* Ce₃SnO₈ (space group Pm3̄m): DFT-PBEsol volume 12.7 Å³/atom
* KTlH₂F₄ (space group I422): PET-MAD-S 1.6 (machine-learned potential) volume 14.4 Å³/atom
* Ge2Si (space group Imm2), -1.5% uniaxial strain along [001]: Tersoff (force field) volume 21.6 Å³/atom
* In2Te5 (space group C2/m), +1.5% uniaxial strain along [010]: HSE06+D3(BJ) volume 31.9 Å³/atom; vs observed: unstrained In2Te5 (C2/c): volume 35.19 Å³/atom (diffraction)
* Mg2ZnO3 (space group P3m1), at 12 GPa: SCAN volume 10.3 Å³/atom
* Sc₄BSe₃ (space group Cmmm): DFT-r2SCAN volume 19.2 Å³/atom
* HfTaSi₂ (space group P4/mmm): DFT-PBEsol volume 15.9 Å³/atom
* Cd2Zn2Se3Te (space group Cm): DFT-r2SCAN volume 27.1 Å³/atom